Within EAM (force field), Fe$_6$CoPt in P4/mmm is found to have a cell volume per atom of 11.5 Å³ per atom.
BaMg$_2$F$_6$ in P$\bar{3}$m1 was studied in DFT-PBEsol, where its cell volume per atom equals 13.3 Å³ per atom.
Ba$_4$Zr$_3$SnO$_{12}$ in P4/mmm was studied in rigid-ion Morse (force field), where its cell volume per atom equals 14.6 Å³ per atom.
Within PBE+D3(BJ), CdI2-type HfS$_2$ (+3% (0001) biaxial strain) is found to have a cell volume per atom of 22.6 Å³ per atom.
Within MACE-MPA-0 (machine-learned potential), GaAl$_2$P$_3$ in P3m1 is found to have a cell volume per atom of 20.8 Å³ per atom.
Within MACE-MPA-0 (machine-learned potential), rocksalt NaI is found to have a cell volume per atom of 34.9 Å³ per atom. When it is measured, the volume is 33.90 Å³/atom (diffraction).
Within DFT-PBE, SnGeO$_4$ in Cmmm is found to have a cell volume per atom of 11.2 Å³ per atom.
ZrWMo$_2$Se$_2$Te$_6$ in Pm (under an applied pressure of 8 GPa) was studied in DFT (LDA), where its cell volume per atom equals 21.5 Å³ per atom.
Within PBE+D3(BJ), Al$_2$NP in P$\bar{6}$m2 is found to have a cell volume per atom of 19.2 Å³ per atom.
NaYAsBr in R3m (-2% (0001) biaxial strain) was studied in PET-OMAD-S (machine-learned potential), where its cell volume per atom equals 25.7 Å³ per atom.
Within MACE-MPA-0 (machine-learned potential), Fe3CoB2 in Fmm2 (+1.6% uniaxial strain along [010]) is found to have a cell volume per atom of 9.0 Å³ per atom.
Within MEAM (force field), hcp Ir is found to have a cell volume per atom of 14.2 Å³ per atom. In the lab, Ir (Fm-3m) shows a volume of 14.15 Å³/atom (diffraction).
Within EAM (force field), Pd$_4$Au$_3$Ag in C2/m (-1.5% (100) biaxial strain) is found to have a cell volume per atom of 15.7 Å³ per atom.
Within DFT-PBE, In$_4$AlPAs$_4$ in I4mm is found to have a cell volume per atom of 22.8 Å³ per atom.
Ru$_2$CO in P$\bar{6}$m2 was studied in MACE-MPA-0 (machine-learned potential), where its cell volume per atom equals 10.1 Å³ per atom.
Within PBE+U, Sr2BiVO6 in I4mm is found to have a cell volume per atom of 16.2 Å³ per atom.